DFT results

half-Heusler TiPdSn (F-43m) / DFT (r2SCAN) / calculated minimum vertical band gap: 1.294 eV
orthorhombic CaSnO3 / r2SCAN+D3(BJ) / V/N: 12.3 Å3/atom; vs measured: volume = 12.42 Å³/atom (diffraction)
WNb2Mo3 (P4/mmm) / HISS / DOS within ~0.2 eV of EF: 0.368 states/eV per atom
Al3 Hf1 N3 Zr5 (Cm) / hybrid DFT (HSE06) / V/N: 16.2 Å3/atom
Mg2Sc2MoWO8 (C2/m) / r2SCAN+D3(BJ)-ATM (remark: not the ground state) / calculated energy gap: 0.96 eV
Co1 Si1 (Pnma), under biaxial strain of +2.4% in the (001) plane / DFT (r2SCAN) / V/N: 11.7 Å3/atom
B1 In2 Pt2 (Immm) / hybrid DFT (HSE06) / DOS within ~0.2 eV of EF: 0.250 states/eV per atom
Hf2 S1 Se5 Zr1 (Cm) / optB86b-vdW / calculated energy gap: 0.50 eV
Al2 Cu1 Ga1 La1 (I4mm), under biaxial strain of +3% in the (001) plane / DFT (PBEsol) (remark: without LO-TO splitting) / highest optical phonon frequency at Γ: 292 cm-1
TiNbZn6 (P4/mmm) / optB86b-vdW / DOS within ~0.2 eV of EF: 0.577 states/eV per atom
Al1 Na1 S2 (P-4m2) / hybrid DFT (HSE06) / formation energy per atom: -1.27 eV per atom
PdPtNi2GeSi (P4mm) / DFT (LDA) / V/N: 12.7 Å3/atom
Au1 Li3 Se2 (R-3c) / DFT (r2SCAN) / me*: 0.31 m0
Ca1 Pt2 Sc1 (Amm2) / hybrid DFT (HSE06) / V/N: 20.6 Å3/atom
Bi1 S1 Sb3 Te5 (Pm), +2.4% strain along the [001] axis, no transverse cell relaxation / SevenNet-0+D3(BJ) (machine-learned potential) / strain energy: 2.569 meV atom⁻¹ / uniaxial normal stress (compression negative): 0.998 GPa
D022 TaNi3 (I4/mmm) / BEEF-vdW / V/N: 12.5 Å3/atom; vs measured: volume = 12.26 Å³/atom (diffraction)